When In5Al2P7 (indium aluminum phosphide) [R3m] is calculated with r2SCAN, the cell volume per atom is 24.2 Å³/atom.
We ran PBEsol on ZnGeO3 (zinc metagermanate) [Amm2] (uniaxial [010] strain of +2.4%) (remark: without LO-TO splitting) and found that its maximum zone-center phonon frequency (no LO-TO splitting) is 789 cm-1.
We ran r2SCAN on Mo6As5P [P-62m] and found that its DOS within ~0.4 eV of EF is 0.435 states/eV per atom.
When SrS3 (strontium trisulfide) [Aea2] is calculated with HSE06, the theoretical lowest direct band-gap energy E_dir is 2.203 eV.
When Lu3CuO6 (lutetium copper oxide) [P-1] is calculated with MACE-MPA-0 (machine-learned potential), the K0 is 156 GPa.
When LuWO4 (lutetium tungsten oxide) [P2/c] (under an applied pressure of 5 GPa) is calculated with HSEsol, the cell volume per atom is 11.2 Å³/atom.
We ran PBEsol on MgScInGa [Pmmm] and found that its K0 is 69 GPa.
We ran PBEsol on ordered Mg0.25Zn0.75O [I-42m] (uniaxial [100] strain of +0.5%) and found that its theoretical bandgap is 1.28 eV. In the lab, Mg0.25Zn0.75O (alloy, P63mc) shows a band gap of 3.83 eV (film, optical absorption).
When gamma-Si3N4 [Fd-3m] is calculated with LAK, the cell volume per atom is 8.3 Å³/atom. Experimentally, Si3N4 (P63/m) has a volume of 10.39 Å³/atom (150 K, diffraction).
When MnPt3O6 (manganese platinum oxide) [Cmmm] is calculated with PBEsol (remark: not the ground state), the magnetic moment is 0.48 μB per atom.
When the Ti-Zn compound Ti4Zn [I4/mmm] (under biaxial strain of -1.2% in the (100) plane) is calculated with PBEsol+DMFT, the maximum dynamically screened moment of a d shell in the paramagnetic state is 0.241 μ_B, the highest instantaneous on-site magnetic moment of the d electrons is 1.716 μ_B and the ratio of the quasiparticle effective mass to the band mass is 1.224.
When the Zn-Sn-Bi compound ZnSnBi2 [R3m] is calculated with PET-MAD-S 1.6 (machine-learned potential) (remark: without LO-TO splitting), the maximum zone-center phonon frequency (no LO-TO splitting) is 177 cm-1.
When Cd4PbTe2Se3 [Cm] is calculated with r2SCAN, the electron effective mass m* is 0.44 m_0.
We ran HSE12s on YFe2P2 (yttrium iron phosphide) [I4/mmm] and found that its theoretical bandgap is 0.00 eV.
We ran r²SCAN+D3(BJ) on Sn3SSe3Te2 [P3m1] and found that its lowest zone-centre optic mode frequency (negative when imaginary) is 17.84 cm-1.
When TaPdGe2 (tantalum palladium germanide) [P4/nmm] (same cell size and shape as TaCuGe2) is calculated with r2SCAN, the DOS within ~0.2 eV of EF is 0.472 states/eV per atom.